First-principles data

| crystal | symmetry | system | expt. | method | result |
|---|---|---|---|---|---|
| SrTiO3 | Amm2 | - | SrTiO3 (Pm-3m): band gap = 3.26 eV (an indirect gap, at a low temperature, by optical absorption, on a single crystal) | GW (G0W0 from PBE) | calculated energy band gap 3.57 eV |
| Ag2CrI6O18 | R-3 | - | - | PBE+U | net spin moment 0.07 μB per atom |
| ordered Hg0.5Zn0.5Se0.5Te0.5 | Pmm2 | - | - | PBE+D3(BJ) | ΔHf -0.12 eV atom⁻¹ |
| CsAuO | Cmcm | - | - | DFT (PBEsol) | CBM effective mass 1.03 m₀ |
| ordered Sn0.125Ge0.875S0.25Se0.75 | Pm | - | - | DFT (PBEsol) | calculated direct band gap 0.803 eV |
| BaZn2B2 | I4/mmm | - | - | PET-OMat-S (machine-learned potential) | compression modulus 57 GPa |
| BaPbTiSnO6 | P42/mmc | -1.6% uniaxial strain along [001] | - | DFT (PBE) | CBM effective mass 0.80 m₀ |
| PbSi3C2Ge2 | Cmm2 | under uniaxial strain of -2% in the [001] direction | - | DFT (r2SCAN) | longest Pb bond length in the first coordination shell 2.671 Å; average strain perpendicular to the loading direction 0.568 % |